DFT results

compound & space group & case & method & remark & result & observed \\
\hline
ordered Cd$_{0.5}$Hg$_{0.5}$Se$_{0.5}$Te$_{0.5}$ & Pm & ε_[001] = +0.8%, uniaxial & MACE-MPA-0 (machine-learned potential) & without LO-TO splitting & highest zone-center phonon frequency 159 cm-1 & - \\
Ni6AgSb & P-6m2 & - & HSE06 & - & net magnetic moment 0.56 μB/atom & - \\
ordered Ge$_{0.2}$Si$_{0.8}$C & I$\bar{4}$m2 & - & GFN1-xTB (tight binding) & doubtful & hole mass (harmonic mean over directions) 0.720 m_e & - \\
AcLuTe$_3$ & Cmcm & - & HISS & - & mean electron effective mass 0.44 m_e & - \\
Cs$_2$SeCl$_4$Br$_2$ & I4/mmm & - & r2SCAN & without LO-TO splitting & highest zone-center phonon frequency 260 cm-1 & - \\
ordered AgScS$_{1.5}$Se$_{0.5}$ & C2 & - & TPSSh & - & calculated smallest direct gap 2.804 eV & - \\
Mg$_2$PdAuAl & C2/c & - & OFR2 & - & density of states within about 0.4 eV of the Fermi level 0.343 states/eV per atom & - \\
Na$_2$CuBi & Cmcm & - & PET-MAD-S 1.6 (machine-learned potential) & - & volume 25.5 Å³/atom & - \\
Ti$_6$Nb$_2$VZn$_3$ & Cmmm & -2.4% isotropic strain within the (001) plane & PET-OMat-S (machine-learned potential) & without LO-TO splitting & highest zone-center phonon frequency 262 cm-1 & - \\
ScMnCuPt & F$\bar{4}$3m & - & LDA & - & density of states within about 0.2 eV of the Fermi level 0.727 states/eV per atom; mean Fermi velocity 4.122 10⁵ m/s; spin polarisation near the Fermi level -21.39 %; largest spin moment on one atom 3.505 μB & - \\
La4Pd3O8 & I4/mmm & -0.8% biaxial strain in the (001) plane & HSE06 & - & volume 14.4 Å³/atom & - \\
Ba4Sb2O & I4mm & - & LC-ωPBE & - & volume 36.0 Å³/atom & Ba4Sb2O (I4/mmm): volume 33.55 Å³/atom (diffraction) \\
Ti$_4$GaB$_2$S & P$\bar{6}$m2 & - & r2SCAN+rVV10 & - & formation energy -0.88 eV/atom & - \\
ZrTaN & P4/nmm & - & PBEsol & - & volume 14.2 Å³/atom & - \\
Be$_2$CdZn$_2$Te$_5$ & I$\bar{4}$m2 & - & HSE06 & - & bulk modulus 51 GPa & - \\
KSrMgIn & F$\bar{4}$3m & - & HSE06 & - & calculated band gap 0.00 eV & - \\
Sc$_3$Pt$_2$Mg & P4/mmm & - & PBEsol & - & bulk modulus 90 GPa & - \\
Ti2Te & P63/mmc & - & optB88-vdW & - & formation energy -0.25 eV/atom & - \\
SnHgS$_2$ & P3m1 & - & r2SCAN & doubtful: it relaxed to a cell whose proportions differ from the given one's by over 8% & lowest optical phonon at the zone centre (negative if imaginary) 14.16 cm⁻¹ & - \\
Ti$_2$V$_2$CN & Imm2 & - & PBEsol & - & lowest optical phonon at the zone centre (negative if imaginary) 213.7 cm⁻¹; electron-phonon coupling constant λ 0.291; electrons' mean free path at 300 K 5.392 nm & - \\
ilmenite-type CoVO$_3$ & R$\bar{3}$ & - & r2SCAN & - & formation energy -2.02 eV/atom & - \\
AsOBr & P4/nmm & - & LDA & doubtful: it includes the strain energy of another functional's geometry & formation energy -1.00 eV/atom & - \\
ordered Ba$_{0.5}$Sr$_{0.5}$Zn$_2$ & P6/mmm & - & PET-OMat-S (machine-learned potential) & - & bulk modulus 30 GPa & - \\
SrY$_2$O$_4$ & Fd$\bar{3}$m & - & HSE06 & - & density 4.707 g/cm³; mean distance to the nearest neighbour 2.303 Å; lattice constant a 9.760 Å; mean distance from Sr to its 4 nearest neighbours 2.399 Å & SrY2O4 (Pnma): density 5.28 g/cm³ (polycrystal, 298 K, 98.8% dense, geometric measurement) \\
Nb$_2$Mo$_2$CN$_3$ & Pm & - & SevenNet-l3i5 (machine-learned potential) & - & volume 10.9 Å³/atom & - \\
β-Ga$_2$Se$_3$ & Cc & +1.5% isotropic strain within the (010) plane & HSE06 & - & calculated smallest direct gap 2.048 eV & unstrained Ga2Se3 (β, Cc): band gap 1.98 eV (300 K, electrical) \\
Mg2CdZnO4 & R-3m & +3% uniaxial strain along [0001], other dimensions held & HSE06 & - & calculated smallest direct gap 3.155 eV & - \\
211 MAX phase V$_2$AlC & - & - & SOGGA & - & lowest optical phonon at the zone centre (negative if imaginary) 112.0 cm⁻¹ & - \\
t-HfO$_2$ & - & -2.4% isotropic strain within the (100) plane & PET-MAD-S 1.6+D3(BJ) (machine-learned potential) & - & volume 10.7 Å³/atom & unstrained HfO2 (P21/c): volume 11.53 Å³/atom (diffraction) \\
ordered Cs$_{0.5}$Rb$_{0.5}$CdP & P4mm & - & PET-MAD-S 1.6 (machine-learned potential) & - & shear modulus (Hill average) 15.80 GPa; Young's modulus (Hill average) 38.92 GPa; elastic constant C11 58.63 GPa; elastic constant C12 10.13 GPa; elastic constant C13 14.51 GPa; elastic constant C33 30.11 GPa & - \\
InCu$_2$Bi & Pmmn & - & PBEsol & - & bulk modulus 84 GPa & - \\
NbWRu6Si4 & I4/mmm & - & SevenNet-l3i5 (machine-learned potential) & - & transverse speed of sound in a polycrystal 2.430 km/s; elastic Debye temperature 340.2 K & - \\